o-SiP$_2$ (No. 62), 2D sheet, 3 layers by HISS → theoretical smallest direct gap 2.386 eV, hole mass (harmonic mean over directions) 0.747 m_e; vs experiment: bulk SiP2 (orthorhombic layered, Pnma): smallest direct gap = 2.26 eV (polarisation-resolved reflectance contrast)
rhombohedral Ni$_2$SrTeO$_6$ (No. 146), neutral interstitial Cu, 40-atom cell by r²SCAN0 (remark: doubtful) → theoretical widest gap near the Fermi level 2.227 eV
Ba2SrIn (P4/mmm) by hybrid DFT (HSE06) → formation energy -0.26 eV per atom
orthorhombic Al$_4$CaSrO$_8$ (No. 44), neutral Al self-interstitial, 42-atom cell by DFT (r2SCAN) → net spin moment of the cell 1 μB, largest spin moment on one atom 0.072 μB
MgTe (F-43m), P substituting for Mg, 1 in 16 by DFT (r2SCAN) → net spin moment of the cell 1 μB, largest spin moment on one atom 0.485 μB
hexagonal GaV$_4$GeC$_2$ (No. 187), (11-20)-oriented surface, 4.4 Å film by DFT-LDA → density of states within about 0.2 eV of the Fermi level 0.477 states/eV per atom
barium platinate (BaPtO3) (P63mc) by hybrid DFT (HSE06) → formation energy -1.60 eV per atom
tetragonal BiCa$_4$Te$_2$Br (No. 139), (100)-oriented surface, 9.4 Å film by DFT (r2SCAN) → surface energy 0.37 J/m²
monoclinic ordered Cd$_{0.75}$Hg$_{0.25}$Se (No. 6), under -1.2% of biaxial strain in the (100) plane ({0001} on the underlying hexagonal axes) by DFT (PBEsol) → theoretical gap between filled and empty levels 0.075 eV
monoclinic Sn$_2$Ge$_3$Si$_7$ (No. 6), neutral vacancy on the Si sublattice (site 1 of 7), 24-atom cell, from the pure elements by DFT-LDA (remark: doubtful: it includes the strain energy of another functional's geometry) → formation energy 2.09 eV
monoclinic CaH$_2$PbO$_2$Br$_2$ (No. 8), Cl atom occupying a Br lattice site (site 2 of 2), 1 in 8 by hybrid DFT (HSE06) → theoretical widest gap near the Fermi level 4.233 eV, theoretical gap between filled and empty levels 4.233 eV
monoclinic PbAg$_2$Br$_4$ (No. 12), (110)-oriented surface, 8.5 Å film by hybrid DFT (HSE06) → ionization energy 6.94 eV